How well do first-principles methods describe MnFeAs (P-62m)?

Lattice constant a. Calculations give 6.377 Å with PBE, 6.203 Å with PBEsol and 6.391 Å with r2SCAN. Measurements give 6.263 Å (diffraction).

Lattice constant c. Calculations give 3.354 Å with PBEsol, 3.342 Å with PBE and 3.327 Å with r2SCAN. Experiment gives 3.544 Å (diffraction).

Volume. Calculations give 14.15 Å³/atom with r2SCAN, 13.12 Å³/atom with PET-OMat-S (machine-learned potential), 13.01 Å³/atom with SevenNet-l3i5 (machine-learned potential), 12.11 Å³/atom with LDA, 12.46 Å³/atom with PBEsol and 13.04 Å³/atom with PBE. In the lab it is 13.38 Å³/atom (diffraction).